formula & symmetry & method & electronic contribution to the dielectric constant & index of refraction & birefringence & normal-incidence reflectance below the band gap & electronic polarisability [Å³ per formula unit] & experimental value \\
\hline
tetragonal MgMoO4 & I4_1/amd, #141 & HSE06 & 3.29 & 1.81 & 0.039 & 0.084 & 7.76 & MgMoO4 (C2/m): refractive index = 1.83 (powder, at 589 nm, middle principal value, grain immersion in white light) \\